double perovskite IrNaO₆Sm₂ | r²SCAN | cell volume per atom: 13 Å³/atom [expt.: volume 12.66 Å³/atom (294 K, diffraction)]
GeSnZr (P4/nmm) | r²SCAN | cell volume per atom: 21 Å³/atom
CaSiSr (Pnma) | r²SCAN | cell volume per atom: 30 Å³/atom [expt.: volume 30.63 Å³/atom (diffraction)]
CsSe₄SnY₄ (R3̄m) | r²SCAN | cell volume per atom: 29 Å³/atom
HfK₂O₃ (Immm) | r2SCAN+rVV10 | cell volume per atom: 15 Å³/atom
Fe₆Sb₃Si (P6₃/m) | r²SCAN | cell volume per atom: 17 Å³/atom
Ge4Te3S (R3m) | r2SCAN+D4 | cell volume per atom: 27 Å³/atom
C₃Ge₂V₄ (P6₃/mmc) | r²SCAN | cell volume per atom: 11 Å³/atom
Ga₃InO₂₀Zn₁₄ (Pm) | r²SCAN | cell volume per atom: 12 Å³/atom
Mn7CrSi16O40 (P1) | r2SCAN+U | cell volume per atom: 10 Å³/atom
As₁₇H₉S₁₉ (P1) | r2SCAN+rVV10 | cell volume per atom: 22 Å³/atom
CuO₁₆Pt₁₄Tc (P1̄) | r²SCAN | cell volume per atom: 13 Å³/atom